Crystal; Space group; System; Method; Remark; Computed band gap [eV]; lab value
BaSrZrTiO6; F-43m; -; HSE06+D3(BJ); -; 3.95; -
Ca; -; (110) film, about 10 Å thick, with Sr for the outermost Ca; PBEsol; -; 0.00; -
WMoO6; Pmn21; sheet, 2 layers; r2SCAN; -; 1.64; -
Mo4S3Te2Se3; Pm; -; HSE06@PBE; -; 1.16; -
NbWS2Se2; Cm; sheet, 2 layers; LDA; -; 0.00; -
SnPb3Ge4; I-42m; -; r2SCAN; -; 0.00; -
MnZnS2; P3m1; (11-20) slab, film 7.7 angstroms in thickness; HSE06; "not the ground state; doubtful: the run may have ended in a false, metastable or unconverged electronic or spin state"; 2.95; -
Ba4HgCdSn2; R-3m; (10-10) slab, film 8.7 angstroms in thickness; r2SCAN+rVV10; -; 0.00; -
1T-HfSe2; P-3m1; sheet, 3 layers; PBE0@PBE; -; 1.82; bulk HfSe2 (CdI2 type, P-3m1): band gap = 1.13 eV (indirect, optical absorption)
BiPO4; Cmcm; (001) slab, film 10.8 angstroms in thickness; HSE06@PBE; -; 5.37; bulk BiPO4 (P21/c): band gap = 4.49 eV (powder, diffuse reflectance)
B2NP; R3m; (11-20) slab, film 5.8 angstroms in thickness; HSEsol; -; 2.02; -
YNi2Pt3; Cmmm; -; vdW-DF-cx; -; 0.00; -
K2RbCl3; I4/mmm; (110) slab, film 9.5 angstroms in thickness; HSE06@PBE; -; 6.15; -
B2 ScAg; Pm-3m; -; PBEsol; -; 0.00; -
AlPO4; I-4; (100) surface, 10.1 Å film; PBE; -; 3.96; bulk AlPO4 (phase not stated): optical gap = 8.1 eV
NiPt3GeSi3; Pm; -; r2SCAN; -; 0.00; -
Hf3Ti2SiC6; P31m; -; r2SCAN; -; 0.00; -
wilkmanite (Ni3Se4); C2/m; -; BLYP; -; 0.00; band gap = 0 eV (metallic, no gap)
ordered In0.5Ga0.5Bi; -; (001)-oriented film, around 15 angstroms thick, outermost bismuth swapped out for phosphorus; PBE; -; 0.00; -
CoPtGeSi; P21; (100) surface, 9.6 Å film; PBE; -; 0.00; -
MnCrAl2O4Cl4; Fmm2; -; HSE06; -; 1.81; -
ordered Sc0.5Al0.5N; R-3m; -; PBEsol; -; 0.68; -
Ga3AsP2O12; C2; -; PBEsol; -; 3.82; -
ordered CdS0.75Se0.25; Cm; (010) slab, film 8.5 angstroms in thickness; PBE0@PBE; -; 3.29; -